Calculated properties

crystal; space group; system; experiment; theory; cell volume per atom [Å³ per atom]
SnGe; I-4m2, No. 119; -; -; MACE-MPA-0 (machine-learned potential); 29.2
ReSSe; P-3m1, No. 164; -; -; LDA; 17.6
SnGeTe2; R-3m; -; -; PET-MAD-S 1.6 (machine-learned potential); 29.5
zincblende ZnSe; -; -1% biaxial strain in the (111) plane; unstrained ZnSe (F-43m): volume 22.76 Å³/atom (diffraction); Stillinger-Weber (force field); 22.5
In3NP2; P3m1, No. 156; -; -; PBEsol; 21.9
Fe2Co3Ni3; Pmmm; -; -; MEAM (force field); 11.2
Fe; Im-3m, No. 229; +1.6% biaxial strain in the (001) plane; unstrained Fe (Im-3m): volume 11.64 Å³/atom (10 K, diffraction); EAM (force field); 11.8
Ba3Hf2SnO9; P-3m1, No. 164; -; -; PW91; 14.8
Ni2GeSi; P21/m, No. 11; at 2 GPa; -; PBE; 12.8
diamond cubic Si; Fd-3m; -; volume 20.02 Å³/atom (298 K, diffraction); PBE; 20.4
In4GaP5; Imm2, No. 44; +1.5% uniaxial strain along [001]; -; PBE; 25.6
cubic TaC; -; -; volume 11.04 Å³/atom (diffraction); LDA; 10.8
LaCoInGa; Cmmm; -; -; vdW-DF; 23.0
Zr4V4W3Re; C2/m, No. 12; -1% uniaxial strain along [100]; -; PET-OMat-S (machine-learned potential); 17.5
CsCl-type NiBe; -; -; -; MACE-MPA-0 (machine-learned potential); 9.0
In3PAs2; Imm2; -; -; r2SCAN+rVV10; 27.2
bulk Janus 3R-MoSSe; -; -; -; r2SCAN+rVV10; 19.2
In3Ga2AlP6; P3m1, No. 156; +1.2% biaxial strain in the (0001) plane; -; PET-MAD-S 1.6+D3(BJ) (machine-learned potential); 23.1
TaNb7C4N4; C2, No. 5; +0.8% biaxial strain in the (001) plane; -; PBEsol; 11.1
AgBiS2; R-3m, No. 166; +3.6% uniaxial strain along [11-20]; unstrained AgBiS2 (P-3m1): volume 22.79 Å³/atom (diffraction); PBEsol; 21.4
WC-type NbN; -; +1% biaxial strain in the (0001) plane; unstrained NbN (P-6m2): volume 10.44 Å³/atom (diffraction); LDA; 10.7
Gd2RhAs3; Pnma, No. 62; -; -; PBE+U; 22.5
InGa2AlSb4; Cm, No. 8; -; -; PBE; 31.4
Mg3ZnO4; Imm2, No. 44; +2% uniaxial strain along [100]; -; PBE; 11.5
wurtzite MgTe; P63mc; -; volume 32.42 Å³/atom (diffraction); PBE; 34.4
simple cubic As; -; -; As (R-3m): volume 21.53 Å³/atom (diffraction); PBEsol; 19.5
Hf2GeSiO8; P3m1; -; -; MACE-MPA-0 (machine-learned potential); 24.2
Pb2HfTiO6; I4mm, No. 107; -1% biaxial strain in the (100) plane; -; r²SCAN; 13.1
Ta3W2C5; R-3m, No. 166; +1.5% biaxial strain in the (0001) plane; -; r²SCAN; 11.1
In4AlP5; R3m; -; -; rev-vdW-DF2; 25.3
CuGaTi2O6; P4/mmm; -; -; MACE-MPA-0 (machine-learned potential); 11.4
CuZnAlAs2; Pmmm, No. 47; -; -; LDA; 18.5